Crystal & Symmetry & Case & Method & Remark & E_vac − E_CBM [eV] & experiment \\
\hline
lanthanum yttrium oxide(11-20) slab & No. 156 & film 7.6 angstroms in thickness & GGA-PBE & - & 1.36 & - \\
hafnium oxide(100) slab & No. 29 & film 5.2 angstroms in thickness & GGA-PBE & - & 3.10 & HfO2 (phase not stated): electron affinity = 2.5 eV \\
ordered GaP0.4As0.6(11-20) slab & No. 160 & film 3.9 angstroms in thickness & GGA-PBEsol & - & 3.75 & - \\
GeCSi6(010) slab & No. 8 & film 3.7 angstroms in thickness & GGA-PBEsol & - & 4.28 & - \\
AlGaInAs3 & - & (010) thin film, ~10 Å slab cut parallel to {100} of the tetragonal parent structure, with P occupying the outermost As sites & HSE06@PBE & - & 4.03 & - \\
GST124 & - & neutral tellurium-on-germanium antisite defect in a sheet, 28 atoms/cell & BLYP & doubtful & 3.70 & - \\
SnSSe(110) slab & No. 74 & film 8.0 angstroms in thickness & GGA-PBEsol & - & 5.13 & - \\
Cu2InAlO4 & P-3m1 & (10-10) surface, 10.6 Å film & PBE+D3(BJ) & - & 4.38 & - \\
TiGeO4 & Cmmm & (010) surface, 6.4 Å film & r²SCAN & - & 6.00 & - \\
CdSiNSb(11-20) slab & No. 156 & film 9.8 angstroms in thickness & GGA-PBEsol & - & 4.09 & - \\
zinc-blende CdTe & F-43m & (110) surface, 6.9 Å film & GGA-PBEsol & - & 3.73 & CdTe (F-43m): electron affinity = 4.28 eV \\
zincblende zinc sulfide(110) slab & No. 216 & film 3.8 angstroms in thickness & PBEsol+D3 & - & 3.26 & electron affinity = 3.8 eV ((110) face, photoemission ionisation energy minus band gap) \\
rutile GeO2 & P42/mnm & (001) surface, 4.3 Å film & PBE0@PBE & - & 5.80 & - \\
NaYOS(11-20) slab & No. 156 & film 4.2 angstroms in thickness & DFT-LDA & - & 2.53 & - \\
MgCdTe2 & I-42d & (110) surface, 6.9 Å film & optB88-vdW & - & 3.48 & - \\
2H-gallium antimonide(11-20) slab & - & film 8.6 angstroms in thickness & GGA-PBEsol & - & 3.90 & GaSb (zinc blende, F-43m): electron affinity = 4.06 eV \\